wolframite-type FeO4W; r²SCAN+U; largest site-resolved magnetic moment: 3.45 μ_B; magnetisation μ_0M: 0.00 T; magnetic energy difference ΔE = E_other − E_FM (lowest-energy other order): -5 meV per magnetic atom; vs lab value: ordered moment 4.75 μB (for Fe, 30 K, neutron powder diffraction)
eta-Ta2N3 [Pnma], element: N; r²SCAN, with a core hole; average N 1s binding energy (core-hole method): 396.46 eV; span of 1s XPS binding energies over all nitrogen sites: 0.49 eV
ordered Hf0.5Zr13.5Te13 [Amm2]; r2SCAN; computed electronic band gap: 0.00 eV
LaFe10Ga3C [Fmm2]; r2SCAN; cell volume per atom: 13.8 Å3/atom
AlB2BiO6 [C2]; HSE06; ΔH_f: -2.36 eV atom⁻¹
Co7Ge [Pmm2]; r2SCAN; largest site-resolved magnetic moment: 1.95 μ_B; magnetisation μ_0M: 1.58 T; spin polarization ratio at the Fermi energy (absolute value): 55 %; magnetic energy difference ΔE = E_other − E_FM (lowest-energy other order): 111 meV per magnetic atom
GeLi2Te4Tl2 [Fmm2]; r²SCAN+rVV10; K_0: 25 GPa
CaGa4Mg2 [C2/c]; r2SCAN; ΔH_f: -0.33 eV atom⁻¹
As26Ga27N [P1]; HSE06; density: 5.28 g cm⁻³; energy above the convex hull of competing phases: 30 meV per atom
BaO3Zn2 [Immm], pH: 7; a Pourbaix diagram (r²SCAN, with tabulated energies of ions and oxides); ΔG_pbx (pH 7, 1.23 V): 0.44 eV atom⁻¹; atomic fraction lost to dissolution or gas evolution at pH 7 and 1.23 V (excluding O and H): 100 %; Pilling–Bedworth ratio for the O-containing solids formed at pH 7 and 1.23 V: 0.0
PdSe [P42/m], (111) surface; r2SCAN; workfunction: 5.01 eV
CsEuMo2O8 [Pccm]; r2SCAN; density: 5.08 g cm⁻³; energy above the convex hull of competing phases: -35 meV per atom; atomization energy per atom: 5.56 eV atom⁻¹
Ti5V [Amm2]; r2SCAN; K_0: 107 GPa
GeS4Th5 [Immm], (103) slab; r2SCAN; surface formation energy: 1.10 J m⁻²
O4PSb [P21/m]; r²SCAN+rVV10; density: 4.46 g cm⁻³; energy above the convex hull of competing phases: -73 meV per atom; atomization energy per atom: 5.02 eV atom⁻¹; vs lab value: density 4.45 g/cm³ (X-ray density)
TbHf2Co9 [R-3m]; r2SCAN (remark: 4f moments left out); net spin moment: 0.96 Bohr magnetons per atom
TiW2Re [Immm], (103) surface; r2SCAN; surface formation energy: 3.57 J m⁻²
Ti3AuN [Pm-3m]; PBEsol; cell volume per atom: 13.7 Å3/atom
P2Th [Pnma]; r2SCAN; cell volume per atom: 22.0 Å3/atom
CrTi2O5 [C2/c]; HSE06; net spin moment: 0.25 Bohr magnetons per atom
BCo2Fe [Pnma], (110) slab; r2SCAN (remark: on (110), next to Co and Fe); r²SCAN co-adsorption energy of adjacent H2 fragments: -0.65 eV
AlF5K2 [P4/mmm]; r2SCAN; cell volume per atom: 16.1 Å3/atom; vs lab value: volume 16.45 Å³/atom (diffraction)
N4YZr3 [Pm-3m]; r2SCAN; elastic shear modulus: 161 GPa; Young's modulus E: 395 GPa
BaSrO2 [R-3m]; HSE06; computed electronic band gap: 4.00 eV